Computed values

r2SCAN meta-GGA run on Bi2SeTe2, sheet, +2% uniaxial strain in its plane, at right angles to a shortest lattice vector finished: calculated min. direct gap = 1.470 eV
r2SCAN+D3(BJ) run on silica (No. 180), under uniaxial strain of +0.75% in the [11̄00] direction finished: atomic volume = 13.6 Å^3/atom; vs lab value: unstrained SiO2 (P6222): volume = 13.23 Å³/atom (diffraction)